* monoclinic Ag2PdP2O7 (space group C2/c), biaxially strained by -1% in the (010) plane: PBE total energy per atom referenced to zero strain 0.804 meV per atom, mean biaxial stress (tension positive) -0.857 GPa
* PtPdGeSi (space group Cc): PBEsol volume per atom 15.4 Å^3/atom
* tetragonal KLaSn2O6 (space group P4/mmm): PBEsol electron band mass 0.21 m_0
* SnPb7 (space group Pmm2): LDA volume per atom 36.6 Å^3/atom
* rhombohedral SbTaC2 (space group R3m): LDA harmonic average of the effective mass of holes over crystal directions 0.570 m_0
* tetragonal Lu2PdGa8 (space group P4/mmm): BLYP DOS within ~0.4 eV of EF 0.393 states/eV per atom
* B-Ta2O5, biaxially strained by +1.2% in the (001) plane: r2SCAN harmonic average of the effective mass of holes over crystal directions 4.799 m_0, total energy per atom referenced to zero strain 2.843 meV per atom, mean biaxial stress (tension positive) 3.408 GPa
* cubic Fe3Bi4O6F6 (space group I-43m): PBE+U magnetic moment per atom 0.21 μ_B/atom
* tetragonal Ni2Zn2SbAs (space group P4mm), ε_[001] = -0.5%, uniaxial: PBE calculated band gap 0.00 eV
* CuGaSSe (space group I212121): PBEsol electron band mass 0.07 m_0
* Pb3C2Ge (space group P63mc): rev-vdW-DF2 volume per atom 23.2 Å^3/atom
* CuCoSeTe, sheet: rSCAN magnetic moment per atom 0.69 μ_B/atom
* cubic Ga3O4 (space group Fd-3m): PBEsol volume per atom 11.0 Å^3/atom
* monoclinic TaPO (space group P21/c): MACE-MPA-0 (machine-learned potential) (remark: without LO-TO splitting) ω_max(Γ) 420 1/cm
* rhombohedral CuI (space group R3m): LDA volume per atom 26.0 Å^3/atom; vs experimental value: CuI (F-43m): volume = 29.08 Å³/atom (diffraction)
* trigonal Ge2Ga2Te5 (space group P-3m1): LDA (remark: doubtful: it includes the strain energy of another functional's geometry) formation energy from the elements -0.11 eV/atom